- trigonal MoNb₂ in #164: PET-OMAD-S (machine-learned potential) lowest optical phonon at the zone centre (negative if imaginary) 148.6 cm⁻¹
- trigonal BrPb₂Sb in #156: DFT (PBE) elastic constant C11 35.42 GPa, elastic constant C12 16.25 GPa, elastic constant C13 15.46 GPa, elastic constant C33 23.28 GPa, elastic constant C44 -2.26 GPa
- 2H-WSe2 in P63/mmc: vdW-DF-C09 volume 20.3 Å³ per atom [expt.: volume = 20.15 Å³/atom (diffraction)]
- TaSbO5 in I4mm: DFT (PBE) lowest optical phonon at the zone centre (negative if imaginary) -153.4 cm⁻¹
- monoclinic AlGaIn₄N₆ in #8, under uniaxial strain of +1% in the [001] direction: GFN1-xTB (tight binding) energy relative to the unstrained cell 0.376 meV/atom, uniaxial stress, positive in tension 0.762 GPa
- tetragonal Se₅Sn₄Zn in #139: PET-OMAD-S (machine-learned potential) elastic constant C44 6.55 GPa, Poisson's ratio (Hill average) 0.320
- orthorhombic B₄CoSc₃ in #71: DFT (PBE) net magnetic moment 0.00 μB per atom
- ε-iron monosilicide: SevenNet-l3i5 (machine-learned potential) volume 11.0 Å³ per atom
- Ti3Sb in Pm-3n: SevenNet-l3i5 (machine-learned potential) volume 17.8 Å³ per atom [expt.: volume = 17.76 Å³/atom (diffraction)]
- orthorhombic HfO₈Ti₃ in #21: DFT (PBEsol) static dielectric constant 96.6
- tetragonal Fe₂O₆PbSn in #123: r2SCAN meta-GGA spin polarisation near the Fermi level 32.75 %, largest spin moment on one atom 3.385 μB
- rhombohedral Al₄As₂PSb in #160, +1% uniaxial deformation along [0001], cell otherwise fixed: DFT (PBEsol) mean distance to the nearest neighbour 2.464 Å, shortest distance from Sb to its first shell of neighbours 2.584 Å, longest distance from Sb to its first shell of neighbours 2.670 Å
- monoclinic As₆Co₁₁Mg₃P in #6: DFT (PBE) formation energy -0.33 eV per atom
- orthorhombic HfSe₄Zr in #59: HSE06@PBE calculated smallest direct gap 1.090 eV
- rhombohedral Cu₂MgO₆Si₂ in #148: MACE-MPA-0 (machine-learned potential) bulk modulus 46 GPa
- wurtzite aluminium antimonide: HSE06 hybrid DFT calculated band gap 1.60 eV [expt.: AlSb (phase not stated): band gap = 1.6 eV (indirect, conduction minimum at X)]
- tetragonal MgO₄Sn₃ in #99, under 1.5 GPa: HSE06@PBE calculated smallest direct gap 2.429 eV
- rhombohedral Al₆AsN₅ in #155: HSE06@PBE calculated band gap 1.35 eV
- tetragonal lanthanum aluminium oxide in #140, (001) in-plane biaxial strain of +3%, no out-of-plane cell relaxation: DFT (PBE) energy relative to the unstrained cell 23.15 meV/atom, mean in-plane stress, positive in tension 10.55 GPa
- D023 ZrAl3 in I4/mmm: DFT (PBEsol) volume 17.1 Å³ per atom [expt.: volume = 17.26 Å³/atom (diffraction)]
- Zn2Ga2C3 in R3m: PET-OMat-S (machine-learned potential) volume 12.6 Å³ per atom
- trigonal AlAsIn₂Sb₂ in #156: DFT-LDA lowest optical phonon at the zone centre (negative if imaginary) 35.79 cm⁻¹
- tetragonal AgIO₄ in #121: HSE06 hybrid DFT calculated smallest direct gap 2.330 eV
- trigonal GaInN₄Sc₂ in #156, P3m1 ordering, 40% unlike pairs: DFT (PBE) volume 14.3 Å³ per atom